{"formula": "TiVB2(001)", "sg": "Amm2", "xc": "r2SCAN meta-GGA", "γ_surf [J/m²]": 2.93}
{"formula": "Y3Rh4Ge13", "sg": "Pm-3n", "case": "(111) surface", "xc": "r2SCAN meta-GGA", "γ_surf [J/m²]": 1.13}
{"formula": "NaTl2InF6", "sg": "Fm-3m", "case": "(111) surface", "xc": "r2SCAN meta-GGA", "γ_surf [J/m²]": 0.40}
{"formula": "Fe3SnSi2", "sg": "P6/mmm", "xc": "r²SCAN with spin-orbit coupling in second variation", "r2SCAN m_orb at the site with the largest local moment [μB]": 0.040}
{"formula": "Rb2BaCl6", "sg": "P-1", "xc": "HSE06 hybrid DFT", "theoretical lowest direct bandgap [eV]": 3.90}
{"formula": "Na2Mg(CO3)2(0001)", "sg": "R-3", "xc": "r2SCAN meta-GGA", "γ_surf [J/m²]": 0.34}
{"formula": "CuPtF6", "sg": "P-1", "xc": "r²SCAN+U", "average volume per atom [A^3/atom]": 12.1, "lab value": "volume = 12.28 Å³/atom (diffraction)"}
{"formula": "ScWO4", "sg": "P2/c", "xc": "the RPA on the spins' coupling (on r²SCAN+U's orbitals)", "FM stabilisation energy in the random-phase approximation (RPA) [meV per magnetic atom]": -21}
{"formula": "Cu2ZnSe2S(010)", "sg": "Cmc21", "xc": "r2SCAN meta-GGA", "γ_surf [J/m²]": 0.43}
{"formula": "Sr5CaO6", "sg": "C2/m", "xc": "r2SCAN meta-GGA", "K_0 [GPa]": 96}
{"formula": "K4BeAs2", "sg": "R-3m", "xc": "r²SCAN+rVV10", "average volume per atom [A^3/atom]": 33.6, "lab value": "volume = 34.33 Å³/atom (diffraction)"}
{"formula": "magnesium selenite", "sg": "Pnma", "xc": "r2SCAN meta-GGA", "average volume per atom [A^3/atom]": 11.4}